DFT results

Heusler Co2MnSi [Fm-3m] by optB86b-vdW -> unit cell dimension a 5.597 Å [lab value: a = 5.62 Å (diffraction)]
potassium tungstate [C2/m] by PBE+D3 -> atomic volume 18.4 Å^3/atom [lab value: volume = 18.36 Å³/atom (diffraction)]